CaMg$_3$ in Pm$\bar{3}$m; DFT-PBEsol; density of electronic states g(E) within roughly 0.2 eV on either side of the Fermi level: 0.638 states/eV per atom; arithmetic mean of the Voigt and Reuss shear moduli: 17.16 GPa; Hill Young's modulus E$_H$: 43.43 GPa; elastic modulus C$_{11}$: 41.82 GPa; elastic modulus C$_{12}$: 25.46 GPa; elastic modulus C$_{44}$: 28.03 GPa
O1-nickel(IV) oxide in P$\bar{3}$m1; HSE06+D3; calculated direct band gap: 2.839 eV
CuZnCa$_4$O$_6$ in C2/m; DFT-PBEsol; bulk modulus: 119 GPa
LiAgGa2S4 in I-42m; r²SCAN+D3(BJ); average high-frequency dielectric constant: 5.333; n$_{avg}$ (long-wavelength limit, mean over directions): 2.309
AlAuTi in F$\bar{4}$3m; PET-OMAD-S (machine-learned potential); formation enthalpy: -0.45 eV/atom
BiYRa$_2$O$_6$ in C2/m; DFT-PBEsol; average high-frequency dielectric constant: 4.921; n$_{avg}$ (long-wavelength limit, mean over directions): 2.218
Pd$_5$AgV$_2$ in I4/mmm, with the lattice vectors of V$_2$NiPd$_5$; DFT (r2SCAN) (remark: without LO-TO splitting); highest optical phonon frequency at Γ: 273 1/cm
AlZr$_2$ in I4/mcm, [100] axis strained uniaxially by +1.5%; DFT-PBEsol; volume: 20.5 Å3/atom
rutile germanium(IV) oxide, [001] axis strained uniaxially by +2%; hybrid DFT (HSE06); calculated electronic band gap: 3.46 eV [lab value: unstrained GeO2 (rutile, P42/mnm): band gap = 4.68 eV]
GaFeMn$_2$ in P4/mmm; DFT-PBEsol; net magnetic moment μ: 1.39 μ_B/atom [lab value: GaFeMn2 (tetragonal Heusler (D0_22-type), I4/mmm): saturation moment per atom = 0.1775 μB (5 K, magnetometry)]
Cu$_3$Ag$_2$ in C2/m; DFT (r2SCAN); formation enthalpy: 0.12 eV/atom
LiAuZr in I4mm; DFT (r2SCAN); elastic modulus C$_{44}$: 31.80 GPa; Hill-averaged Poisson ratio: 0.388
ScTiP2 in R-3m; r²SCAN+SOC; formation enthalpy: -1.47 eV/atom
TiSn$_2$S$_3$Se$_3$ in P3m1, under an applied pressure of 1 GPa; DFT (LDA); volume: 21.5 Å3/atom
SrCu2Te2 in I4/mmm; DFT (r2SCAN); directional harmonic mean hole mass ⟨1/m$_h$*⟩⁻¹: 0.505 m_0
Na2Mg2PSb in P4mm; PET-OMat-S (machine-learned potential); formation enthalpy: -0.54 eV/atom
HgSnSe$_2$ in Pmmn; DFT (LDA) (remark: doubtful); imaginary part of the refractive index at 589 nm: 3.367
CuBaTe$_2$ in I$\bar{4}$m2; DFT-PBEsol; volume: 29.0 Å3/atom
ordered MgS$_{0.2}$Se$_{0.8}$ in Immm; DFT-PBEsol; bulk modulus: 68 GPa
t-zirconium(IV) oxide, [001] axis strained uniaxially by -2%; rigid-ion Morse (force field) (remark: doubtful); strain energy E$_s$: 9.015 meV atom⁻¹; uniaxial normal stress (compression negative): -13.23 GPa
Sr$_2$OS in R$\bar{3}$m, with the lattice vectors of Ba$_2$OS; HSEsol; calculated direct band gap: 3.323 eV
Zr2Ni2GaSb in I-42d; SCAN (remark: doubtful: it includes the strain energy of another functional's geometry); formation enthalpy: -0.86 eV/atom
ZnZr$_5$ in P$\bar{6}$2m; r²SCAN+SOC; density of electronic states g(E) within roughly 0.2 eV on either side of the Fermi level: 0.847 states/eV per atom
TiMn2Ga in Fm-3m, on the lattice of WMn2Ga; DFT (r2SCAN) (remark: doubtful); net magnetic moment μ: 1.19 μ_B/atom
InAl2AsPSb in C2; DFT (r2SCAN); maximum zone-centre phonon frequency ω$_{max}$ of the modelled cell: 386.8 1/cm; InAl$_2$P$_2$Sb–InAl$_2$As$_2$Sb mixing energy (Imm2 endmembers as reference): 0.382 meV atom⁻¹
As$_4$O$_7$ in P$\bar{1}$; PBEsol0; calculated electronic band gap: 4.58 eV
PbSrC$_4$N$_4$S$_4$ in C2; r²SCAN+SOC; volume: 19.1 Å3/atom
YCo3B2 in P6/mmm; DFT (r2SCAN); lattice parameter a: 5.000 Å; lattice parameter c: 2.956 Å; density ρ: 7.455 g/cm³; average distance from each atom to its closest neighbor: 2.203 Å; shortest Co–neighbor distance in the first coordination shell: 2.066 Å; longest Co–X distance (X = first-shell neighbor): 2.066 Å [lab value: a = 5.02, c = 3.027 Å (polycrystal, X-ray diffraction)]
RuB in P63/mmc; PET-OMAD-S (machine-learned potential) (remark: without LO-TO splitting); highest optical phonon frequency at Γ: 746 1/cm
ordered In$_{0.5}$Al$_{0.25}$Ga$_{0.25}$P$_{0.5}$Sb$_{0.5}$ in Pm; PET-OMat-S (machine-learned potential); formation enthalpy: -0.19 eV/atom
Hf3TaC4 in Pmmm; PET-OMAD-S (machine-learned potential); bulk modulus: 252 GPa
ordered Sn$_{0.1}$Ge$_{0.1}$Si$_{0.8}$ in R3m; PET-MAD-S 1.6 (machine-learned potential); bulk modulus: 79 GPa